First-principles data

Within PET-OMAD-S (machine-learned potential), trigonal Sn3SeTe2 in #164 is found to have a min. optical phonon freq. at Γ (imag. as negative) of 31.13 cm^-1.
Within r2SCAN, VTa5C6 in P-3m1 is found to have a formation enthalpy of -0.7 eV atom⁻¹.
trigonal zinc silicon nitride (ZnSiN2) in #156 (+2.25% biaxial (0001) strain at constant perpendicular cell length) was studied in MACE-MPA-0 (machine-learned potential), where its min. optical phonon freq. at Γ (imag. as negative) equals 165.8 cm^-1.
Within PBE, Ba2Hf2O5S in I4/mmm is found to have an electron effective mass m* of 0.43 mₑ.
monoclinic ordered NiGe0.125Si0.875 in #6 (uniaxial strain ∥ [100]: +4.5%) was studied in PBE (remark: doubtful), where its energy relative to the unstrained structure equals 6.164 meV/atom.
Within PBEsol, B3 aluminium arsenide (+0.75% biaxial strain parallel to (001)) (remark: without LO-TO splitting) is found to have a highest optical phonon frequency at Γ of 351 cm^-1. Experimentally, unstrained AlAs (zinc blende, F-43m) has a highest zone-centre phonon of 363 cm⁻¹ (Raman).
Within optB88-vdW, Sc2GaIn3N6 in Cm is found to have a formation enthalpy of -0.6 eV atom⁻¹.
monoclinic ordered Al0.5Sc0.25In0.25N in #10 (uniaxial strain ∥ [001]: +1.6%) was studied in r2SCAN (remark: doubtful), where its electron effective mass m* equals 0.58 mₑ.
trigonal TaZrCN in #156 was studied in PET-OMat-S (machine-learned potential), where its formation enthalpy equals -0.8 eV atom⁻¹.
Within PBEsol, trigonal ordered Sn0.4375Ge0.125Si0.4375 in #156 (4 GPa) is found to have an electronic density of states near the Fermi level (within about 0.4 eV) of 0.170 states/eV per atom.
CrMn4In in P63mc was studied in PBE, where its a-axis lattice constant equals 4.730 Å and its c equals 7.915 Å.
Within PBE, orthorhombic ordered Zn0.5Hg0.5Se0.5Te0.5 in #25 (+4.5% biaxial strain parallel to (001)) is found to have an average volume per atom of 31 A^3/atom.
Within PBEsol, orthorhombic AuLaSSe in #38 (1 GPa) is found to have an electronic density of states near the Fermi level (within about 0.2 eV) of 0.211 states/eV per atom and a Fermi velocity averaged over the Fermi surface of 9.011 10⁵ m/s.
Within GW (G₀W₀@LDA), hexagonal ordered W0.5Mo0.5S2 in #187 is found to have a computed E_gap of 1.2 eV. Measurements on W0.5Mo0.5S2 (alloy, P63/mmc) find a band gap of 1.4 eV (photoluminescence at ambient conditions).
rhombohedral CSi3 in #160 was studied in PBEsol, where its min. optical phonon freq. at Γ (imag. as negative) equals 132.4 cm^-1.
Within PW91, monoclinic HfTi2SiO8 in #12 is found to have a directionally averaged hole effective mass (harmonic mean) of 2.455 mₑ.
Within vdW-DF-cx, hexagonal WNbAlN3 in #190 is found to have an electronic density of states near the Fermi level (within about 0.4 eV) of 0.258 states/eV per atom.
Within WC, monoclinic SnSi2O6 in #5 (9 GPa) (remark: doubtful: it relaxed to a cell whose proportions differ from the given one's by over 8%) is found to have an average volume per atom of 11 A^3/atom.
orthorhombic hafnium dioxide (HfO2) in #29 was studied in LDA, where its electron effective mass m* equals 1.82 mₑ.
monoclinic AlB5N4P2 in #8 was studied in PBEsol (remark: doubtful: it includes the strain energy of another functional's geometry), where its formation enthalpy equals -0.5 eV atom⁻¹.
tetradymite-type Sb2SeTe2 was studied in PBE+D3(BJ), where its ΔE (vs. C2/m phase) equals -50.59 meV/atom.
Within HSE06@PBE, rhombohedral Zn2HfSnO6 in #146 (uniaxial strain ∥ [11-20]: -0.5%) is found to have a computed smallest valence-to-conduction band gap at the same k-point of 4.569 eV.
Within PBEsol, orthorhombic ordered Zr0.25Ti0.75O2 in #21 is found to have an average volume per atom of 12 A^3/atom.
Within WC, Ru3Ir in Pmm2 (+0.75% biaxial strain in the (010) plane) is found to have an electronic density of states near the Fermi level (within about 0.2 eV) of 0.826 states/eV per atom and a Fermi velocity averaged over the Fermi surface of 5.710 10⁵ m/s.
NbReS2Se2 in P-6m2 (+3% biaxial strain in the (0001) plane) was studied in r2SCAN+rVV10, where its electronic density of states near the Fermi level (within about 0.2 eV) equals 0.670 states/eV per atom.
cubic In2TlScBr6 in #225 (8 GPa) was studied in LDA, where its average volume per atom equals 28 A^3/atom.
Within PBE+U, rhombohedral Cs4CaNi3F12 in #166 is found to have an average volume per atom of 17 A^3/atom.
Within PBEsol, rhombohedral zinc germanium dinitride (ZnGeN2) in #160 (5 GPa) is found to have a min. optical phonon freq. at Γ (imag. as negative) of 116.7 cm^-1.
W6CdSnSe6 in P-6 was studied in LAK (remark: doubtful: it includes the strain energy of another functional's geometry), where its formation enthalpy equals -0.1 eV atom⁻¹.
Within RPBE, hexagonal SrZn2 in #191 (3 GPa) is found to have a Fermi velocity averaged over the Fermi surface of 5.767 10⁵ m/s.
Within SevenNet-0 (machine-learned potential), B2NSb in P3m1 (remark: doubtful: it relaxed to a cell whose proportions differ from the given one's by over 8%) is found to have a formation enthalpy of 0.5 eV atom⁻¹.
Within PBEsol, trigonal PbSi3C2Ge2 in #156 (constrained to the SnSi3C2Ge2 lattice) is found to have an electronic density of states near the Fermi level (within about 0.2 eV) of 0.221 states/eV per atom.